DFT results

According to r²SCAN, kesterite Cu2ZnGeS4 (-3% biaxial strain in the (110) plane) has a calculated smallest direct gap of 1.106 eV. Experiment gives unstrained Cu2ZnGeS4 (I-4) a band gap of 2.11 eV (10 K, optical transmission). According to GFN1-xTB (tight binding), Pb4 S1 Se2 Te1 in Cm (-1% uniaxial strain along [001]) has a volume of 26.1 Å³/atom. According to LAK, Ni2 Pt1 Ti1 in Cmcm has a density of states within about 0.2 eV of the Fermi level of 0.281 states/eV per atom. At the r²SCAN level, ordered Si2.5Ge1.5C in R3m (at 2 GPa) shows a lowest optical phonon at the zone centre (negative if imaginary) of 68.90 cm⁻¹. According to HSE06, Cu1 Mg5 in P-62m has a density of states within about 0.2 eV of the Fermi level of 0.257 states/eV per atom. At the optPBE-vdW level, Au1 Ga2 La3 in P4/mmm shows an elastic constant C33 of 61.97 GPa, an elastic constant C44 of 25.23 GPa, a Poisson's ratio (Hill average) of 0.346, a longitudinal speed of sound in a polycrystal of 3.249 km/s, a transverse speed of sound in a polycrystal of 1.577 km/s and an elastic Debye temperature of 175.5 K. According to r²SCAN, TaRuNiAl in F-43m has a lowest optical phonon at the zone centre (negative if imaginary) of 149.9 cm⁻¹. At the HSE06 level, Mg4 Ni1 Rh1 in Cmmm shows an energy of formation of -0.34 eV/atom. According to vdW-DF, 2H-WSe2 in P63/mmc (at 0.5 GPa) has a calculated band gap of 1.14 eV. As measured, WSe2 (layer-type, P63/mmc) at ambient pressure has a band gap of 1.2 eV. According to PBEsol+DMFT, L12 NbIr3 has a largest lasting moment of a d shell in the paramagnet of 0.038 μB, a largest instantaneous moment of a d shell of 1.691 μB and a mass enhancement of the quasiparticles of 1.011. At the PET-OMat-S (machine-learned potential) level, As1 Ba4 Br4 Cl1 in Immm shows a volume of 40.8 Å³/atom. At the rev-vdW-DF2 level, Hf1 Te6 Ti2 in P-31m (-2% biaxial strain in the (0001) plane) shows a density of states within about 0.2 eV of the Fermi level of 0.491 states/eV per atom.